Simulation summary

compound; space group; case; method; cell volume per atom [Å^3/atom]; expt.
rhombohedral Sc4CoPd2Zn; R-3m; -; r2SCAN+rVV10; 17.1; -
monoclinic ReMo3SSe7; Pm; -; rev-vdW-DF2; 20.1; -
monoclinic Ag2ZnSnSTe3; Cm; -; PBEsol+D3(BJ); 27.5; -
monoclinic Cd4GeSiO8; P2/m; (010) plane strained biaxially by +1.6%; r2SCAN meta-GGA; 11.5; -
C18H10Cl2N2O4; P21/c; at 3 GPa; r2SCAN+rVV10; 8.8; C18H10Cl2N2O4 (P21/c) at ambient pressure: volume 10.73 Å³/atom (300 K, diffraction)
rhombohedral Sn2Te3; R-3m; (0001) plane strained biaxially by -1.5%; rVV10; 33.4; -
orthorhombic Mg3ZnSTeSe2; Amm2; -; vdW-DF2; 28.1; -
BaMg2Cd3; P4/mmm; -; r2SCAN meta-GGA; 25.6; -